Simulation summary

Task: estimate the MACE-MPA-0 (machine-learned potential) result for MoW2H3 [Cmcm].
Answer: bulk modulus 325 GPa

Task: estimate the Stillinger-Weber (force field) result for Hg₄STe₃ [P3m1].
Answer: bulk modulus 47 GPa

Task: estimate the BEEF-vdW result for ε-NNi₃ (biaxial ε∥ = +2.4%, (101̄0) plane).
Answer: computed band gap 0.00 eV

Task: estimate the r²SCAN+D3(BJ) result for InTe [R3m].
Answer: density 5.597 g/cm³, mean distance to the nearest neighbour 2.813 Å, lattice constant a 4.318 Å, lattice constant c 26.72 Å and mean distance from the Te site to its 3 nearest neighbours 2.846 Å
In the lab, InTe (tetragonal, I4/mcm) shows a density of 6.29 g/cm³.

Q: What does DFT-r2SCAN give for BiInO₄ [P2/c]?
A: The lowest optical phonon at the zone centre (negative if imaginary) is 105.5 cm⁻¹.

Q: What does DFT-PBEsol give for Ga₃Hf₂Ir₃Mg₃Ti [Imm2] (biaxial ε∥ = +3.6%, (001) plane)?
A: The energy relative to the unstrained cell is 13.41 meV/atom and the mean in-plane stress, positive in tension is 4.055 GPa.

Task: estimate the DFT-r2SCAN result for AlCo₃Ti₂ [R3̄m].
Answer: volume 12.6 Å³ per atom

Task: estimate the DFT-PBEsol result for Li₆OTe₂ [P3̄m1].
Answer: volume 16.0 Å³ per atom

Q: What does DFT-PBEsol give for F₆HfLiTl [P312]?
A: The computed band gap is 5.50 eV.

Q: What does DFT-r2SCAN give for LiGaS2 [I-42d]?
A: The volume is 20.0 Å³ per atom.
Experiment gives LiGaS2 (Pna21) a volume of 19.90 Å³/atom (diffraction).

Q: What does vdW-DF give for Ca₂MnO₆Zr [Fm3̄m] (remark: not the ground state)?
A: The hole mass (harmonic mean over directions) is 2.622 m_e and the largest spin moment on one atom is 2.635 μB.

Task: estimate the DFT-HSE06 result for CoCrPt₂ [P4/mmm] (remark: doubtful: the cell isn't fully relaxed).
Answer: energy of formation -0.42 eV per atom